compound & symmetry & system & functional & remark & calculated energy band gap [eV] & expt. \\
\hline
Gd3ScO & Pm-3m & +2.4% biaxial strain in the (001) plane, other dimensions held & HSE & not the ground state & 0.00 & - \\
ZrSe$_{2}$I$_{2}$ & No. 12 & under biaxial strain of -1% in the (001) plane & r²SCAN+D3(BJ)-ATM & - & 1.41 & - \\
GaTaO$_{4}$ & No. 216 & fixed GaVO$_{4}$ cell & r²SCAN & - & 5.62 & unstrained GaTaO4 (P2/c): band gap = 4.61 eV (powder, diffuse reflectance) \\
Li$_{2}$SrPbBi$_{2}$ & No. 164 & - & PBEsol+D3(BJ) & - & 0.00 & - \\
W2Mo & Cmcm & - & optB86b-vdW & - & 0.00 & - \\
CdZn5S5Se & P3m1 & - & CAM-B3LYP & - & 5.12 & - \\
δ-Pd$_{2}$Al$_{3}$ & - & - & MVS & - & 0.00 & - \\
ZnBeSe$_{2}$ & No. 122 & +4.5% shear deformation between [110] and [001] & r²SCAN & - & 2.97 & - \\
ordered Mg$_{0.25}$Zn$_{0.75}$O & No. 166 & external pressure of 2 GPa & N12-SX & - & 3.44 & Mg0.25Zn0.75O (alloy, wurtzite, P63mc): band gap = 3.8 eV (film, 300 K, optical absorption) \\
SrLaNO & No. 160 & - & LDA & - & 1.55 & - \\
CsKOsO$_{4}$ & No. 82 & - & r²SCAN+D3(BJ) & - & 1.69 & - \\
ordered Sr$_{3}$Si$_{0.5}$Ge$_{0.5}$O & No. 44 & external pressure of 1 GPa & r²SCAN & - & 0.39 & - \\
BaBO$_{3}$ & No. 1 & - & HSE & - & 5.43 & - \\
LiIn$_{2}$SbS$_{2}$ & No. 119 & fixed LiIn$_{2}$AsS$_{2}$ cell & HSE12 & - & 0.94 & - \\
InPO$_{4}$ & No. 82 & fixed GaPO$_{4}$ cell & B1WC & - & 5.16 & unstrained InPO4 (orthorhombic, Cmcm): band gap = 4.5 eV \\
NaYPoTe & No. 166 & - & HSE & - & 1.56 & - \\
LaPt$_{2}$Zn$_{2}$ & No. 123 & - & vdW-DF3-opt2 & - & 0.00 & - \\
PrSF & No. 129 & - & GGA-PBEsol & - & 0.00 & optical gap = 2.6 eV (tetragonal, PbFCl type, diffuse reflectance) \\
RuNi$_{3}$ & No. 139 & - & PBEsol+SOC & - & 0.00 & - \\
Cu2ZnAsS4 & I-42m & - & rev-vdW-DF2 & - & 0.00 & - \\
CdPb$_{2}$SnTe$_{4}$ & No. 10 & fixed MgPb$_{2}$SnTe$_{4}$ cell & HSE & - & 0.00 & - \\
CuSnF$_{6}$ & No. 2 & uniaxial strain ∥ [010]: -4.5% & r²SCAN+rVV10 & - & 1.06 & - \\
Cd2Zn3S5 & I-4m2 & - & HSE & - & 2.67 & - \\
CuMg$_{2}$GaS$_{4}$ & No. 82 & - & HISS & - & 3.65 & - \\
AgCu$_{5}$ & No. 155 & fixed RhCu$_{5}$ cell & HSE12s+SOC & - & 0.00 & - \\
BaS$_{2}$O$_{6}$ & No. 146 & - & DD-r²SCANH+SOC & - & 9.43 & - \\
MnNi3Ga2 & P-3m1 & +1.5% biaxial strain in the (0001) plane & r²SCAN+rVV10 & - & 0.00 & - \\
SiGe7 & P-4m2 & -3% uniaxial strain along [110] & LDA & - & 0.00 & - \\
pyrite-type RuS2 & Pa-3 & at 9 GPa & PBE0 & - & 2.50 & RuS2 (Pa-3) at ambient pressure: band gap = 1.3 eV \\
Cd$_{3}$Hg$_{3}$Se$_{5}$Te & No. 156 & under biaxial strain of -1% in the (10-10) plane & HISS & - & 0.30 & - \\
NiAg2Si & I4/mmm & - & r²SCAN & - & 0.00 & - \\
C$_{3}$BrN & No. 11 & - & PBEsol+D3 & - & 2.69 & - \\